Calculated properties

- chalcopyrite LiInS2 (I-42d): r²SCAN+D3(BJ) mean atomic volume 22.4 A^3/atom; vs lab value: LiInS2 (Pna21): volume = 22.43 Å³/atom (diffraction)
- TlMgGe (P6_3mc): GGA-PBEsol E_form 0.11 eV per atom